## anti-CdCl2-type Cs2O
r2SCAN results
D_calc: 4.56 g/cm3
E_compound − E_competing phases: -132 meV per atom
cohesive energy (E_coh): 2.52 eV per atom
experimental value: density = 4.65 g/cm³, cohesive energy = 2.4995 eV per atom (hexagonal, 0 K)

## Y3Ir4Ga4 (space group Immm)
r2SCAN results
D_calc: 10.72 g/cm3
cohesive energy (E_coh): 5.56 eV per atom
Fermi-level density of states: 0.56 per eV per atom

## Pb3(AsO4)2 (space group #5)
PBE results
V/N: 16.6 Å^3/atom
experimental value: Pb3(AsO4)2 (P21/c): volume = 15.04 Å³/atom (diffraction)

## GdCuOSe (space group #129)
PBE results
D_calc: 7.71 g/cm3
E_compound − E_competing phases: 5 meV per atom
cohesive energy (E_coh): 5.18 eV per atom

## KI (space group #187)
r2SCAN results
calculated band gap: 4.31 eV
experimental value: KI (rock salt, Fm-3m): band gap = 6.34 eV (mostly low-temperature values)

## IrVO4 (space group #113)
r2SCAN results
maximum local magnetic moment: 0.44 μ_B
volume magnetization μ_0M: 0.00 T
absolute spin polarisation at the Fermi level: 97 %
min(E_non-FM) − E_FM: -31.9 meV per magnetic atom

## chalcopyrite AgGaS2 (space group #122)
HSE06 results
calculated band gap: 2.25 eV
experimental value: band gap = 2.75 eV (298 K)

## ErNiB2 (space group #62)
PBE results
remark: 4f moments left out
total magnetic moment per atom: 0.00 Bohr magnetons per atom

## BiMnOsO6 (space group P312)
r2SCAN+U results
D_calc: 8.20 g/cm3

## Cs2AgCrBr6 (space group Fm-3m)
r2SCAN+U results
total magnetic moment per atom: 0.00 Bohr magnetons per atom

## CaLu2HfO6 (space group #146)
HSE06 results
calculated direct band gap: 6.27 eV
D_calc: 8.17 g/cm3

## rhodochrosite (MnCO3) (space group #167)
r2SCAN+U+rVV10 results
D_calc: 3.74 g/cm3
E_compound − E_competing phases: -173 meV per atom
experimental value: density = 3.7 g/cm³ (hexagonal, 298 K)